Task: estimate the MACE-MPA-0 (machine-learned potential) result for barium calcium tungstate (space group I4/m).
Answer: atomic volume 15.5 A^3/atom
As measured, Ba2CaWO6 (I4/m) has a volume of 14.81 Å³/atom (diffraction).

Q: What does HSE06+D3(BJ) give for CuSiO3 (space group Pmma) (+1% biaxial strain in the (001) plane) (remark: not the ground state)?
A: The highest spin moment of any atom is 0.779 μ_B, the total energy per atom referenced to zero strain is 1.347 meV/atom and the avg. in-plane stress (+ = tension) is 1.919 GPa.

Q: What does HSE06 give for MgLa2SiO6 (space group R-3)?
A: The calculated minimum direct band gap is 5.614 eV.

Task: estimate the rVV10 result for LuBiO2I2 (space group P4mm).
Answer: lowest zone-center optical phonon frequency (negative if imaginary) 42.70 cm-1

Q: What does PBEsol give for NbVN2 (space group P-6)?
A: The atomic volume is 9.6 A^3/atom.

Q: What does HSE06 give for TiPt3 (space group I4/mmm) (cell parameters taken from TiAl3)?
A: The calculated VBM–CBM gap is 0.00 eV.

Task: estimate the PBEsol result for zinc silicon nitride (space group R-3m) ([11-20] axis strained uniaxially by +1%).
Answer: atomic volume 8.6 A^3/atom

Task: estimate the LDA result for hexagonal chromium disilicide ((0001) biaxial strain, ε = -1%).
Answer: atomic volume 11.2 A^3/atom
Experimentally, unstrained CrSi2 (P6422) has a volume of 12.02 Å³/atom (diffraction).